First-principles data

Q: What does HSE06 give for CuLi2O2 in Immm, no. 71?
A: The E_form is -1.49 eV per atom.
In the lab, it shows a formation enthalpy of -780.6 kJ/mol, or -1.618 eV/atom (powder, 298 K, HCl solution calorimetry at room temperature).